Computed values

When La₃RuIn in #194 is calculated with DFT (r2SCAN), the formation enthalpy is -0.50 eV per atom. When WC-type HfS is calculated with DFT (r2SCAN), the net magnetic moment μ is 0.00 μB/atom. When Ag₂CdSiTeS₃ in #8 is calculated with G0W0 from r²SCAN, the smallest vertical quasi-particle gap at the G₀W₀ level with an r²SCAN reference is 1.89 eV and the offset of the smallest direct gap above the band gap in G0W0 starting from r2SCAN is 0.18 eV. We ran derived from DFT (r²SCAN) on KCuO₂ in #63 and found that its band gap of the r2SCAN starting point for G0W0 is 1.27 eV. When BaFe2H6 in P6/mmm is calculated with DFT (r2SCAN) (remark: the crystal is unstable), the H₂ release energy is -0.06 eV per molecule. We ran DFT (r2SCAN) on hexagonal Mg₂Ni in #180 and found that its K_0 is 71 GPa. When KMgAs in #129 is calculated with hybrid DFT (HSE06), the calculated bandgap is 2.02 eV. When Sc2O3 (Ia-3) is measured, the bulk modulus is 188 GPa (isothermal). We ran DFT (r2SCAN) on A-type Sc₂O₃ and found that its K_0 is 184 GPa. We ran optB86b-vdW on Sb₄As₂Se₃ in #12 and found that its theoretical density is 5.87 g/cm3, its energy relative to competing phases is 58 meV/atom and its DOS(E_F) is 0.08 per eV per atom. We ran diffusion Monte Carlo on cohesion (with LDA's fixed nodes, against r²SCAN+rVV10) on LiMgN in #62 and found that its diffusion Monte Carlo correction to the cohesive energy is -0.14 eV per atom. In experiments on C2H4O2SeS (Pc), the volume is 11.87 Å³/atom (173 K, diffraction). We ran r²SCAN+D4 on C₂H₄O₂SeS in #7 and found that its atomic volume is 11.6 Å3/atom. When a (110)-oriented surface of CuCrZrSe₄ in #91 is calculated with DFT (r2SCAN), the surface energy is 0.51 J m⁻².